scandium copper silicide Sc2Cu3Si in P63/mmc; DFT (r2SCAN); formation enthalpy: -0.5 eV atom⁻¹
CsCl-type MgRh in Pm-3m; DFT (PBEsol); G-modulus: 65 GPa; elastic modulus (E): 167 GPa
RuIn3 intermetallic in P42/mnm; hybrid DFT (HSE06); HSE06 lattice thermal conductivity in the a direction at 300 K from the phonon BTE: 4.53 W/m·K; lattice thermal conductivity κ_b at 300 K from HSE06 BTE calculations: 4.53 W/m·K; BTE-predicted c-direction phonon thermal conductivity κ_ph at 300 K in HSE06: 3.80 W/m·K; phonon mean free path at 50% cumulative lattice thermal conductivity at 300 K (BTE, HSE06): 55.0 nm; average lattice thermal conductivity without isotope scattering at 300 K from the Boltzmann transport equation using HSE06: 4.31 W/m·K; fractional four-phonon scattering rate Γ_4/Γ_tot of heat-carrying phonons at 300 K from the HSE06 Boltzmann transport equation (BTE): 4.6 % [experimental value: thermal conductivity = 2 W/(m K) (polycrystal, 290 K, steady state), thermal conductivity = 5.5 W/(m K) (300 K, less the electrons' part, lattice part)]
yttrium tantalum nitride YTa2N4 in Cmcm; DFT (r2SCAN); square root of the Fermi-surface average of v_F²: 4.59 10⁵ m/s; ω_p,a: 4.41 eV; b-axis plasma energy ħω_p: 1.59 eV; plasma energy along the c direction: 1.40 eV
V6SiAs in Pm-3; DFT (r2SCAN); volume per atom: 13 Å3/atom
Ba2Ge2Te5 in Pna21; DFT (r2SCAN); highest principal lattice thermal conductivity (LTC) at 300 K from an r2SCAN phonon BTE calculation: 0.69 W/m·K
Nb3SBr4Cl3 in P3m1; hybrid DFT (HSE06); calculated smallest direct band-gap energy E_g,dir: 1.61 eV
CdHfO3 in R-3, temperature: 300; DFT (r2SCAN); phonon thermal conductivity along the c axis at 300 K from r2SCAN Boltzmann transport calculations: 5.93 W/m·K